Calculated properties

crystal  space group  case  method  remark  result  observed
SrAuCuGe2  I-4m2  -  DFT-PBEsol  -  bulk modulus 82 GPa  -
GaAl2N3  Imm2  -  PBEsol on HSE06 bands + SOC  -  one-third of the trace of the electron mobility tensor at 300 K 466.6 cm²/Vs; isotropically averaged hole mobility (T = 300 K) 37.65 cm²/Vs  -
BeZn₅S₄Se₂  #156  -  MACE-MPA-0+D3(BJ) (machine-learned potential)  -  volume 20 Å³ per atom  -
CsK3RbF5  Cm  -  DFT-PBEsol  -  highest phonon frequency at q = 0 for the cell used in the calculation 251.7 cm⁻¹; ΔE_mix vs. C2/m CsRb₄F₅ and C2/m CsK₄F₅ 1.955 meV atom⁻¹  -
LiFeSn₂O₆  #146  -  Hartree-Fock  not the ground state  bulk modulus 170 GPa  -
ScZn2SbS3O3  P1  -  r²SCAN+rVV10  -  m_h* (harmonic average over directions) 1.365 m_0  -
HfV₂C₂  #166  -  AM05  -  volume 11 Å³ per atom  -
Ta₄V₄Al₃Sn  #10  -  r²SCAN+D3(BJ)  -  volume 16 Å³ per atom  -
arsenic selenide  #12  uniaxial strain ∥ [100]: +3%  PET-OMat-S+D3(BJ) (machine-learned potential)  -  E(ε) − E(0) 2.362 meV atom⁻¹; applied uniaxial stress (σ > 0 for tension) 0.956 GPa  -
HfIn3N4  Pm-3m  -  rVV10  -  volume 13 Å³ per atom  -
Al₄S₂Te₃Se  #1  -  DFT (r2SCAN)  -  volume 28 Å³ per atom  -
ordered Ga₀.₄Sc₀.₆N  #160  -  DFT-PBEsol  -  theoretical electronic band gap 2.3 eV  -
GdIr₃Pt₂  #191  -  DFT (r2SCAN)  -  elastic stiffness constant C13 152.9 GPa; elastic stiffness constant C33 469.7 GPa; elastic stiffness constant C44 105.0 GPa; highest spin magnetic moment among all atomic sites 6.786 Bohr magnetons; Poisson's ratio ν_H in the Hill approximation 0.312; longitudinal acoustic velocity (polycrystalline average) 4.599 km s⁻¹  -
Se₂S  #5  -  r²SCAN+D3(BJ)  doubtful: it relaxed to a cell whose proportions differ from the given one's by over 8%; without LO-TO splitting  highest-frequency Γ mode without LO–TO splitting 335 cm⁻¹  -
K2ZrClI3Br2  Cm  -  DFT-PBEsol  doubtful  electron band mass 1.18 m_0  -
BaCrNiAs₂  #119  -  PET-OMat-S (machine-learned potential)  -  minimum optical phonon frequency ω_min at the Γ point (imaginary modes negative) 83.46 cm⁻¹  -
potassium hexafluorophosphate  #148  -  HSE06+BSE  -  binding energy of the lowest Q = 0 exciton 2.905 eV; excitation energy of the lowest-lying bright excitonic state 8.146 eV; n_BSE(589 nm) 1.424  -
Al4GeO8  C2/m  +1% uniaxial strain along [100]  DFT (r2SCAN)  -  a 11.85 Å; lattice constant b 2.904 Å; unit cell dimension c 9.150 Å; density ρ 3.968 g/cm3; average nearest-neighbor distance 1.794 Å; minimum first-shell coordination distance d_min of Al 1.745 Å  unstrained Al4GeO8 (phase not stated): density 3.63 g/cm³
TiNbNi  #69  -  DFT-PBEsol  -  minimum optical phonon frequency ω_min at the Γ point (imaginary modes negative) 121.8 cm⁻¹; λ 0.560; electronic mean free path at T = 300 K 2.148 nm  -
NbV₂Mn₃Al₆  #44  -  HISS  -  volume 13 Å³ per atom  -
aluminum  #225  -3.6% uniaxial deformation along [111], cell otherwise fixed  PBEsol+D3  -  DOS near E_F (about ±0.2 eV) 0.367 states/eV per atom; ⟨v_F⟩ 14.80 10⁵ m/s; ħω_p (directional average) 12.39 eV; intraband plasma frequency ω_p (E ∥ ab) 12.57 eV; c-axis Drude plasma frequency 12.02 eV; bulk resistivity × MFP, directional mean 5.085 10⁻¹⁶ Ω m²  unstrained Al (Fm-3m): plasma energy 14.98 eV, plasma energy 15 eV, plasma energy 15.3 eV (Drude fit to optical data), product of resistivity and mean free path 7.6 10⁻¹⁶ Ω m² (single crystal, by Fuchs' model, residual resistivity against thickness)
LiYAuIn  F-43m  -  vdW-DF  -  minimum optical phonon frequency ω_min at the Γ point (imaginary modes negative) 104.2 cm⁻¹  -
InGaNSb  #31  -  DFT-PBEsol  -  elastic Debye temperature θ_D 267.1 K  -
VTiSi₂C₄  #156  -  MACE-MPA-0 (machine-learned potential)  -  volume 11 Å³ per atom  -
Zr₂TaSi₂  #127  -  WC  -  theoretical electronic band gap 0.0 eV  -
MgZn₃Se₂Te₂  #38  -  DFT (r2SCAN)  -  minimum optical phonon frequency ω_min at the Γ point (imaginary modes negative) 45.53 cm⁻¹; mean clamped-ion dielectric constant 6.508; directionally averaged long-wavelength refractive index 2.551  -
Hg4SeSPo2  I-4  -  DFT-PBEsol  -  elastic stiffness constant C44 18.11 GPa; Poisson's ratio ν_H in the Hill approximation 0.379; longitudinal acoustic velocity (polycrystalline average) 2.650 km s⁻¹; polycrystalline transverse sound velocity 1.171 km s⁻¹; elastic Debye temperature θ_D 124.0 K  -
LaNaOS  #129  -  DFT (r2SCAN)  -  minimum optical phonon frequency ω_min at the Γ point (imaginary modes negative) 56.07 cm⁻¹; mean clamped-ion dielectric constant 4.505; directionally averaged long-wavelength refractive index 2.122; signed birefringence (n_ε − n_ω) -0.101  -
K₄BeP₂  #166  -  DFT (r2SCAN)  -  formation energy per atom -0.5 eV per atom  -
Ta₃MoGa₂C₂  #156  -  DFT (r2SCAN)  -  DOS near E_F (about ±0.2 eV) 0.409 states/eV per atom  -
Cd₂CuZnO₄  #111  -  DFT-PBEsol  -  density ρ 6.582 g/cm3; average nearest-neighbor distance 2.022 Å; a 5.114 Å; unit cell dimension c 4.029 Å; average distance d_avg from Cd to the 4 nearest atoms 2.189 Å; average distance d_avg from Cu to the 4 nearest atoms 1.966 Å  -
CdV₂Te₄  #12  -  hybrid DFT (HSE06)  -  formation energy per atom -0.6 eV per atom  -